In experiments on NbN (Fm-3m), the volume is 10.50 Å³/atom (diffraction).
Q: What does PET-OMAD-S (machine-learned potential) give for niobium nitride (NbN) (I41md, no. 109)?
A: The cell volume per atom is 10.7 A^3/atom.

Task: estimate the GGA-PBEsol result for Cu6SeS5 (Cm, no. 8) (-2.4% biaxial strain in the (010) plane).
Answer: cell volume per atom 16.2 A^3/atom

Q: What does EAM (force field) give for intermetallic Cu4PtNi2Al (R-3m, no. 166) (at 3 GPa)?
A: The cell volume per atom is 12.0 A^3/atom.

In the lab, LiI (Fm-3m) shows a volume of 27.00 Å³/atom (diffraction).
Q: What does GGA-PBEsol give for NaCl-type LiI?
A: The cell volume per atom is 25.7 A^3/atom.